Simulation summary

- Cs₂CaH₄ (cesium calcium hydride) [I4/mmm]: DFT (r2SCAN) formation enthalpy -0.4 eV atom⁻¹
- Cs3Au3As2 [R-3m]: DFT-PBE net spin moment 0.0 μB/atom
- Ba2 N1 O3 Re1 [Immm]: DFT (r2SCAN) bulk modulus B 140 GPa
- tetragonal dimanganese antimonide [P4/nmm]: DFT-PBE crystal density 7.76 g/cm3, energy relative to the most stable decomposition products 66 meV atom⁻¹, E_coh 3.44 eV atom⁻¹, DOS at E_F 0.73 per eV per atom [expt.: density = 7 g/cm³]
- La3Ir2PtZn3 [P-62m]: DFT (r2SCAN) crystal density 10.44 g/cm3, energy relative to the most stable decomposition products 10 meV atom⁻¹, E_coh 4.78 eV atom⁻¹, DOS at E_F 0.53 per eV per atom
- AgHgVO₄ (silver mercury vanadium oxide) [Fdd2]: r2SCAN+U volume 15 Å^3/atom [expt.: AgHgVO4 (C2): volume = 14.04 Å³/atom (293 K, diffraction)]
- KN₃ (potassium azide) [Pnnm]: PBE0 net spin moment 0.0 μB/atom
- CdMo6Se8 [R-3]: DFT (r2SCAN) volume 21 Å^3/atom
- Fe3NiBeSi3 [R3]: DFT (r2SCAN) formation enthalpy -0.3 eV atom⁻¹
- NaAuO₂ (sodium aurate) [Pmmm]: DFT (r2SCAN) volume 13 Å^3/atom
- PbCr₂O₄ (lead chromium oxide) [P2/c]: r2SCAN+U calculated direct gap E_g^dir 1.97 eV
- CsFeS₂ (cesium iron sulfide) [Immm]: DFT (r2SCAN) calculated band gap 1.4 eV
- Bi2 I1 O4 Pr1 [P4/mmm]: r2SCAN+rVV10 crystal density 8.13 g/cm3, energy relative to the most stable decomposition products -78 meV atom⁻¹
- Mo3 N9 Si4 [P6̄m2]: DFT-PBE formation enthalpy -0.8 eV atom⁻¹
- α-bismuth(III) selenide: HSE06+D3 formation enthalpy -0.4 eV atom⁻¹ [expt.: formation enthalpy = -139.6 kJ/mol, or -0.2894 eV/atom (powder, 298 K, EMF of concentration cells)]
- KZnAs (potassium zinc arsenide) [P6₃/mmc]: r2SCAN+rVV10 formation enthalpy -0.6 eV atom⁻¹
- Ba-Ir-In compound Ba₃Ir₄In₄ [I4̄3m]: DFT (r2SCAN) volume 26 Å^3/atom
- Na2NiCo2S4 [C2/m]: r2SCAN+rVV10 maximum local magnetic moment 2.05 μB, magnetisation μ_0M 0.00 T, ferromagnetic stabilization energy relative to the lowest competing magnetic order -154 meV per magnetic atom
- Ti2NiOs [Fm-3m]: DFT (r2SCAN) net spin moment 0.0 μB/atom
- NaYF₄ (sodium yttrium fluoride) [P3]: r2SCAN0 calculated direct gap E_g^dir 11.34 eV, crystal density 4.39 g/cm3, energy relative to the most stable decomposition products -35 meV atom⁻¹ [expt.: NaYF4 (β, fluorite structure, Fm-3m): density = 3.87 g/cm³ (298 K)]
- Sr-Pb compound Sr₂Pb [Pnma]: DFT (r2SCAN) formation enthalpy -0.7 eV atom⁻¹
- Ac2 Cl1 Gd1 O4 [P4/mmm]: r2SCAN+rVV10 (remark: the magnetic order is undecided) maximum local magnetic moment 6.91 μB, magnetisation μ_0M 0.53 T, ferromagnetic stabilization energy relative to the lowest competing magnetic order 0.0 meV per magnetic atom
- Re₂FeCoB₂ (rhenium iron cobalt boride) [Pmc2₁]: DFT (r2SCAN) volume 10 Å^3/atom
- Ge1 O8 W3 [P3m1]: DFT (r2SCAN) net spin moment 0.0 μB/atom